At the GGA-PBEsol level, hexagonal BaGeO3 [P63/mmc, No. 194] shows a volume of 14.0 Å³ per atom.

According to GGA-PBEsol, rhombohedral AgTaO3 [R-3c, No. 167] has a volume of 12.0 Å³ per atom. As measured, AgTaO3 (R3c) has a volume of 12.10 Å³/atom (diffraction).

At the rVV10 level, rhombohedral GeBiSbTe4 [R3m, No. 160] shows a volume of 33.4 Å³ per atom.

At the r2SCAN meta-GGA level, orthorhombic ordered Sn0.5Si0.5O2 [C2221, No. 20] shows a volume of 16.1 Å³ per atom.